r2SCAN+D3(BJ) run on CuBiOCl2 (space group Cmcm, no. 63) finished: D_calc = 6.394 g/cm3, average nearest-neighbor distance ⟨d_NN⟩ = 2.330 Å, unit cell dimension a = 3.561 Å, lattice constant b = 12.19 Å, lattice parameter c = 8.603 Å, ⟨d_NN⟩ (O site, 2-fold coordination) = 2.181 Å
PBE+D3(BJ) run on Sn2SSe2Te (space group P3m1, no. 156) finished: D_calc = 5.944 g/cm3, average nearest-neighbor distance ⟨d_NN⟩ = 2.774 Å, unit cell dimension a = 3.823 Å, lattice parameter c = 12.25 Å, ⟨d_NN⟩ (Sn site, 6-fold coordination) = 2.914 Å
PBE run on 2H-SiC (space group P63mc), at 10 GPa finished: D_calc = 3.293 g/cm3, average nearest-neighbor distance ⟨d_NN⟩ = 1.869 Å, minimum nearest-neighbour distance for Si = 1.869 Å; vs observed: SiC (2H wurtzite, P63mc) at ambient pressure: density = 3.2 g/cm³ (single crystal, X-ray density, X-ray diffraction)
PBEsol run on W2MoN3 (space group R32, no. 155), R32 atomic arrangement with 42% mixed pairs finished: D_calc = 13.98 g/cm3, average nearest-neighbor distance ⟨d_NN⟩ = 2.163 Å, unit cell dimension a = 4.921 Å, lattice parameter c = 17.18 Å
PBE run on MgLa2MoO6 (space group R-3) finished: D_calc = 6.413 g/cm3, average nearest-neighbor distance ⟨d_NN⟩ = 2.108 Å, unit cell dimension a = 5.715 Å, lattice parameter c = 13.57 Å, ⟨d_NN⟩ (Mo site, 6-fold coordination) = 2.029 Å
PBEsol run on La2MnAlO6 (space group C2/m, no. 12) finished: D_calc = 6.691 g/cm3, average nearest-neighbor distance ⟨d_NN⟩ = 1.998 Å, unit cell dimension a = 9.262 Å, lattice constant b = 5.453 Å, lattice parameter c = 5.526 Å, ∠(a, c) of the conventional cell = 125.9 degrees
PBE run on CuSnO3 (space group C2/m, no. 12) finished: D_calc = 5.737 g/cm3, average nearest-neighbor distance ⟨d_NN⟩ = 1.994 Å, unit cell dimension a = 12.71 Å, lattice constant b = 3.196 Å, lattice parameter c = 6.906 Å, ∠(a, c) of the conventional cell = 108.2 degrees
PBE run on Mg3CdCu2Te6 (space group Pm, no. 6) finished: D_calc = 4.716 g/cm3, average nearest-neighbor distance ⟨d_NN⟩ = 2.703 Å, unit cell dimension a = 7.710 Å, lattice constant b = 4.459 Å, lattice parameter c = 11.04 Å, ∠(a, c) of the conventional cell = 90.37 degrees
PBEsol run on YNbO4 (space group P-4m2, no. 115) finished: D_calc = 6.046 g/cm3, average nearest-neighbor distance ⟨d_NN⟩ = 2.087 Å, unit cell dimension a = 3.554 Å, lattice parameter c = 5.346 Å, ⟨d_NN⟩ (Y site, 4-fold coordination) = 2.163 Å; vs observed: YNbO4 (C2/c): density = 5.52 g/cm³
r2SCAN run on In2PSb (space group P3m1, no. 156), P3m1 atomic arrangement with 38% mixed pairs finished: D_calc = 5.236 g/cm3, average nearest-neighbor distance ⟨d_NN⟩ = 2.643 Å, unit cell dimension a = 4.393 Å, lattice parameter c = 29.02 Å
LDA run on CdHgSeTe (space group Pmm2, no. 25) finished: D_calc = 7.072 g/cm3, average nearest-neighbor distance ⟨d_NN⟩ = 2.673 Å, unit cell dimension a = 4.426 Å, lattice constant b = 4.431 Å, lattice parameter c = 6.221 Å, ⟨d_NN⟩ (Hg site, 4-fold coordination) = 2.716 Å
r2SCAN run on TaW2N3 (space group Cm, no. 8) finished: D_calc = 15.67 g/cm3, average nearest-neighbor distance ⟨d_NN⟩ = 2.191 Å, unit cell dimension a = 7.633 Å, lattice constant b = 2.891 Å, lattice parameter c = 5.777 Å, ∠(a, c) of the conventional cell = 100.9 degrees
rev-vdW-DF2 run on InB3N4 (space group P-6m2, no. 187) finished: D_calc = 3.483 g/cm3, average nearest-neighbor distance ⟨d_NN⟩ = 1.702 Å, unit cell dimension a = 2.947 Å, lattice parameter c = 12.88 Å, ⟨d_NN⟩ (In site, 3-fold coordination) = 1.702 Å
PBEsol run on Mn3Co4Ni (space group Amm2, no. 38) finished: D_calc = 9.508 g/cm3, average nearest-neighbor distance ⟨d_NN⟩ = 2.389 Å, unit cell dimension a = 3.873 Å, lattice constant b = 4.884 Å, lattice parameter c = 8.482 Å, ⟨d_NN⟩ (Mn site, 12-fold coordination) = 2.422 Å
PBEsol run on CrMoN2 (space group R-3m) (remark: not the ground state) finished: D_calc = 7.902 g/cm3, average nearest-neighbor distance ⟨d_NN⟩ = 2.070 Å, unit cell dimension a = 2.926 Å, lattice parameter c = 14.96 Å, ⟨d_NN⟩ (Mo site, 6-fold coordination) = 2.164 Å
PBEsol run on HfZrFe2Al2 (space group P-62m) finished: D_calc = 7.902 g/cm3, average nearest-neighbor distance ⟨d_NN⟩ = 2.548 Å, unit cell dimension a = 6.908 Å, lattice parameter c = 6.641 Å, mean distance between the Fe site and its first-shell neighbors = 2.596 Å
PBE run on SnGeS2 (space group R3m, no. 160) finished: D_calc = 4.596 g/cm3, average nearest-neighbor distance ⟨d_NN⟩ = 2.681 Å, unit cell dimension a = 3.958 Å, lattice parameter c = 20.41 Å, mean distance between the S site and its first-shell neighbors = 2.773 Å
PBE run on NiSi (space group F-43m, no. 216) finished: D_calc = 4.220 g/cm3, average nearest-neighbor distance ⟨d_NN⟩ = 2.230 Å, unit cell dimension a = 5.150 Å, minimum nearest-neighbour distance for Ni = 2.230 Å; vs observed: NiSi (B31 (MnP type), Pnma): density = 5.86 g/cm³
rev-vdW-DF2 run on NbMoSe2Te2 (space group P3m1, no. 156) finished: D_calc = 7.085 g/cm3, average nearest-neighbor distance ⟨d_NN⟩ = 2.642 Å, unit cell dimension a = 3.492 Å, lattice parameter c = 13.36 Å, ⟨d_NN⟩ (Nb site, 6-fold coordination) = 2.695 Å
r2SCAN run on Ca4BiAs (space group I4mm) finished: D_calc = 4.054 g/cm3, average nearest-neighbor distance ⟨d_NN⟩ = 3.100 Å, unit cell dimension a = 4.707 Å, lattice parameter c = 16.42 Å, ⟨d_NN⟩ (Bi site, 9-fold coordination) = 3.343 Å
PBEsol run on Ag3As (space group Pm-3m, no. 221) finished: D_calc = 9.723 g/cm3, average nearest-neighbor distance ⟨d_NN⟩ = 2.887 Å, unit cell dimension a = 4.083 Å, ⟨d_NN⟩ (Ag site, 12-fold coordination) = 2.887 Å
LDA run on Cu6Cr2O8BrCl (space group P4mm, no. 99) finished: D_calc = 5.746 g/cm3, average nearest-neighbor distance ⟨d_NN⟩ = 1.895 Å, unit cell dimension a = 6.614 Å, lattice parameter c = 4.813 Å, ⟨d_NN⟩ (Cu site, 6-fold coordination) = 2.230 Å
PBEsol run on rock-salt ZrN (space group Fm-3m, no. 225), under uniaxial strain of -2.4% in the [110] direction finished: D_calc = 7.483 g/cm3, average nearest-neighbor distance ⟨d_NN⟩ = 2.263 Å, shortest center-to-vertex distance in the N coordination polyhedron = 2.263 Å, maximum first-shell bond length around nitrogen = 2.281 Å, ⟨ε_⊥⟩ = 0.719 %; vs observed: unstrained ZrN (cubic, Fm-3m): density = 7.09 g/cm³ (298 K)
PBE run on ZrTaGe2 (space group R-3m, no. 166) finished: D_calc = 8.988 g/cm3, average nearest-neighbor distance ⟨d_NN⟩ = 2.661 Å, unit cell dimension a = 3.792 Å, lattice parameter c = 18.58 Å, ⟨d_NN⟩ (Ge site, 6-fold coordination) = 2.682 Å
PBE+D3(BJ) run on thenardite (Na2SO4) (space group Fddd) finished: D_calc = 2.686 g/cm3, average nearest-neighbor distance ⟨d_NN⟩ = 1.731 Å, unit cell dimension a = 5.856 Å, lattice constant b = 9.745 Å, lattice parameter c = 12.31 Å, ⟨d_NN⟩ (Na site, 2-fold coordination) = 2.327 Å; vs observed: density = 2.66 g/cm³ (298 K), a = 5.868, b = 9.829, c = 12.302 Å (diffraction, on the paper's own axes)
PBEsol run on NiGa4 (space group I4/mmm, no. 139) finished: D_calc = 6.731 g/cm3, average nearest-neighbor distance ⟨d_NN⟩ = 2.422 Å, unit cell dimension a = 3.904 Å, lattice parameter c = 10.93 Å, ⟨d_NN⟩ (Ni site, 8-fold coordination) = 2.422 Å
PBEsol run on BaPbO3 (space group P6_3/mmc, no. 194) finished: D_calc = 7.495 g/cm3, average nearest-neighbor distance ⟨d_NN⟩ = 2.353 Å, unit cell dimension a = 5.923 Å, lattice parameter c = 5.724 Å, ⟨d_NN⟩ (Pb site, 6-fold coordination) = 2.200 Å; vs observed: BaPbO3 (perovskite type): density = 8.352 g/cm³ (X-ray cell volume)
PBE+D3(BJ) run on AuO2 (space group I4_1/amd, no. 141) finished: D_calc = 9.058 g/cm3, average nearest-neighbor distance ⟨d_NN⟩ = 2.025 Å, unit cell dimension a = 4.197 Å, lattice parameter c = 9.531 Å, minimum nearest-neighbour distance for Au = 2.025 Å
PBEsol run on stannite-type Cu2CoSnS4 (remark: not the ground state) finished: D_calc = 4.818 g/cm3, average nearest-neighbor distance ⟨d_NN⟩ = 2.252 Å, unit cell dimension a = 5.342 Å, lattice parameter c = 10.46 Å, ⟨d_NN⟩ (Co site, 4-fold coordination) = 2.203 Å; vs observed: density = 4.577 g/cm³ (tetragonal, calculated from lattice parameters, X-ray), a = 5.396, c = 10.789 Å (X-ray powder diffraction)
PBEsol run on VAsH (space group Cmmm, no. 65) (remark: not the ground state) finished: D_calc = 5.908 g/cm3, average nearest-neighbor distance ⟨d_NN⟩ = 1.963 Å, unit cell dimension a = 5.192 Å, lattice constant b = 8.873 Å, lattice parameter c = 3.097 Å, ⟨d_NN⟩ (H site, 3-fold coordination) = 1.745 Å
PBEsol run on PbZnSe2 (space group R-3m, no. 166) finished: D_calc = 7.809 g/cm3, average nearest-neighbor distance ⟨d_NN⟩ = 2.764 Å, unit cell dimension a = 3.983 Å, lattice parameter c = 19.99 Å, ⟨d_NN⟩ (Se site, 3-fold coordination) = 2.679 Å
PBEsol run on MoSi2-type FeAl2 finished: D_calc = 4.872 g/cm3, average nearest-neighbor distance ⟨d_NN⟩ = 2.467 Å, unit cell dimension a = 2.972 Å, lattice parameter c = 8.478 Å, ⟨d_NN⟩ (Fe site, 14-fold coordination) = 2.680 Å; vs observed: a = 3.031, c = 8.496 Å (powder XRD)